Calculated properties

With hybrid DFT (HSE06), we obtain for barium polonide (space group Fm-3m, No. 225) a magnetic moment per atom of 0.00 μB/atom.
Calculations on CdAsP (space group Pna21, No. 33) with r2SCAN+rVV10 yield a volumetric mass density of 4.86 g/cm³, an energy above the convex hull of competing phases of 33 meV/atom and an atomization energy per atom of 2.77 eV per atom.
With hybrid DFT (HSE06), we obtain for cubic double perovskite Ba2ScTaO6 a computed energy band gap of 4.67 eV. As measured, Ba2ScTaO6 (Fm-3m) has a band gap of 4.66 eV (powder, diffuse reflectance).
Calculations on a (201) slab of MgAg6Sn (space group P4/mmm, No. 123) with DFT (r2SCAN) yield a surface energy γ of 0.78 J/m^2.